Calculated properties

Q: What does PBE0 give for corundum (aluminum(III) oxide)?
A: The theoretical band gap is 8.73 eV.
In the lab, it shows a band gap of 8.8 eV.

Task: estimate the CHGNet 0.3.0 (machine-learned potential) result for trigonal AlGaN2 in P3m1 (-0.5% isotropic strain within the (0001) plane).
Answer: mean atomic volume 11.1 Å³/atom